First-principles data

cubic Y4CuGa12 (Im-3m, cubic) | r2SCAN meta-GGA | ωp: 4.28 eV | RMS Fermi velocity: 5.63 ×10⁵ m/s | product of electrical resistivity ρ and carrier mean free path λ: 16.9 ×10⁻¹⁶ Ω m²
fcc argon (Fm-3m, cubic) | HSE06 hybrid DFT | calculated lowest direct bandgap: 10.41 eV | calculated band gap including spin-orbit coupling: 10.35 eV [experimental value: band gap 13.85 eV (solid, exciton series limit, solidified gas, electron energy loss), band gap 14.16 eV (limit of the j=3/2 exciton series)]
orthorhombic ZnNiCrO(PO4)2 (Pnma, orthorhombic) | r²SCAN+U | per-atom electron population of the occupied P(3p) states: 1.0 | centroid of the occupied P 3p PDOS (E_VBM = 0): -6.13 eV | per-atom electron population of the occupied O(2p) states: 5.0 | centroid of the occupied O 2p PDOS (E_VBM = 0): -3.89 eV
tetragonal ScNbCoRu (P4mm, tetragonal) | r2SCAN meta-GGA | per-atom electron population of the occupied Sc(3d) states: 1.9 | occupied Sc 3d band center relative to the Fermi level: -2.05 eV | per-atom electron population of the occupied Nb(4d) states: 4.2 | occupied Nb 4d band center relative to the Fermi level: -2.90 eV | per-atom electron population of the occupied Co(3d) states: 7.7 | occupied Co 3d band center relative to the Fermi level: -2.35 eV